Simulation summary

With LDA, we obtain for the (001) surface plane of V4Al5 [#139] (5.3 Å thick layer) (remark: doubtful: it includes the strain energy of another functional's geometry) a surface energy of 2.03 J/m2.

Calculations on the (100) surface plane of YCu2Ga2 [#129] (4.0 Å thick layer) with LDA yield a computed band gap of 0.00 eV.

Calculations on Y3AlO [#166] with HSE06 yield a computed band gap of 0.00 eV.

With LDA, we obtain for a Hf-for-In substitution (HfIn) (site 2 of 5) in In5Al2PAs6 [#44] (1-in-10 replacement) (remark: doubtful: it includes the strain energy of another functional's geometry) a substitution energy of 0.45 eV.

Calculations on a neutral Ag vacancy defect (VAg) (site 2 of 2) in PdAg2 [#62] (in the palladium-rich limit, using a cell of 36 atoms) with r2SCAN yield a formation energy of 0.92 eV.

Calculations on BaMgAu [P4/nmm] with OFR2 yield a computed band gap of 0.00 eV.

Calculations on SrAlSiH [#156] with evGW0@r2SCAN yield a computed band gap of 1.34 eV. As measured, it has an optical gap of 0.63 eV (at an unstated temperature, by optical absorption).

With HSE06, we obtain for the (100) surface plane of ordered Mg0.4Zn0.6Se [#119] (4.1 Å thick layer) an ionization potential of 6.68 eV.

With SCAN, we obtain for the (100) surface of K2HOBr [P21/m] (19.0 Å film) an electron affinity of 0.71 eV.

Calculations on Sr substituting for K in K2ScRuO6 [Fm-3m] (1 in 8) with TPSS (remark: doubtful: it includes the strain energy of another functional's geometry) yield a substitution energy of -4.13 eV.

With r2SCAN, we obtain for the (11-20) surface plane of LiAuC2 [#187] (13.1 Å thick layer) an ionization potential of 6.03 eV.

Calculations on the (100) surface plane of MnCo [#51] (11.6 Å thick layer) with LDA (VWN) yield a density of states within about 0.2 eV of the Fermi level of 1.298 states/eV per atom.

With r2SCAN, we obtain for the (110) surface of WIr2In [P4/mmm] (4.0 Å film) a work function of 4.73 eV.

Calculations on Ti2FeCoSb2 [#122] with PET-OMat-S (machine-learned potential) (remark: without LO-TO splitting) yield a highest zone-center phonon of 274 cm-1.

Calculations on the (100) surface plane of Co3Pt [#139] (7.2 Å thick layer) with MEAM (force field) yield a surface energy of 2.27 J/m2.

Calculations on a Co-for-Mn substitution (CoMn) in Mn2IrN [#187] (1-in-18 replacement) with r2SCAN yield a density of states within about 0.4 eV of the Fermi level of 1.005 states/eV per atom.

Calculations on a Mn-for-Cu substitution (MnCu) in Fe3Rh4Cu [#123] (1-in-4 replacement) with PBEsol yield a density of states within about 0.4 eV of the Fermi level of 0.913 states/eV per atom, a spin polarisation near the Fermi level of -9.90 %, a net spin moment of the cell of 56.14 μB and a largest spin moment on one atom of 3.393 μB.

Calculations on the (010) surface plane of Ba6PtS5 [#12] (20.1 Å thick layer) with PBEsol yield a surface energy of 0.72 J/m2.

With HSE06+D3(BJ), we obtain for a two-dimensional crystal of ordered Hf0.6Ti0.4S0.8Se1.2 [#8] (1-layer slab) an ionization potential of 6.03 eV.

Calculations on the (100) surface of TaRuRhGa [I-4m2] (8.2 Å film) with TM yield a density of states within about 0.2 eV of the Fermi level of 0.744 states/eV per atom.

With PBEsol, we obtain for neutral Ta on the Fe site (TaFe) (site 3 of 3) in HfTaFe4 [#164] (36-atom simulation cell, with respect to the elemental phases) (remark: doubtful) a formation energy of 0.92 eV.

With r2SCAN, we obtain for a neutral Ba vacancy defect (VBa) in ordered Ba0.5Ca0.5ZnGa [#164] (supercell of 24 atoms) a mean outward shift of the defect site's first shell of neighbours of -0.004 Å and a largest shift of a host atom of 0.046 Å.

With HSE06, we obtain for a Re-for-Pd substitution (RePd) in cubic PdSe2 (1-in-8 replacement) a substitution energy of 0.21 eV.

With r2SCAN, we obtain for a neutral Co vacancy in Co3Cu3S8 [R-3m] (28-atom cell, from the pure elements) a formation energy of 3.25 eV.

With HSE12s, we obtain for a thin film exposing the (010) face of MgZrNi2 (approximately 10 Å thick, indexed in the unit cell of the ordered structure) a density of states within about 0.2 eV of the Fermi level of 0.547 states/eV per atom.

Calculations on NiV2S4 [#12] with vdW-DF2 (remark: doubtful: it includes the strain energy of another functional's geometry) yield a formation energy of -0.74 eV/atom.

Calculations on the (001) surface plane of Pd3PtGe2 [#15] (7.6 Å thick layer) with r2SCAN yield a surface energy of 1.29 J/m2.

Calculations on the (11-20) surface of CoCu5Sn6 [R-3] (7.0 Å film) with r2SCAN yield a density of states within about 0.2 eV of the Fermi level of 0.561 states/eV per atom.

With r2SCAN, we obtain for C2Sn5Pb [#25] a mean distance from Sn to its nearest neighbour of 2.201 Å.

With LDA, we obtain for Mg2ZrAu2Ga2 [#12] a reflectance at 589 nm of 48.61 %, a refractive index at 589 nm of 3.205, an extinction coefficient at 589 nm of 2.696, a refractive index at 193 nm of 0.969 and an extinction coefficient at 193 nm of 1.960.

With PBEsol, we obtain for S substituting for O (site 2 of 3) in Sr3Hf2O7 [Ccce] (1 in 14) a substitution energy of 2.30 eV.

Calculations on the (110) surface plane of CaYRh2 [#123] (9.5 Å thick layer) with r2SCAN yield a surface energy of 1.31 J/m2.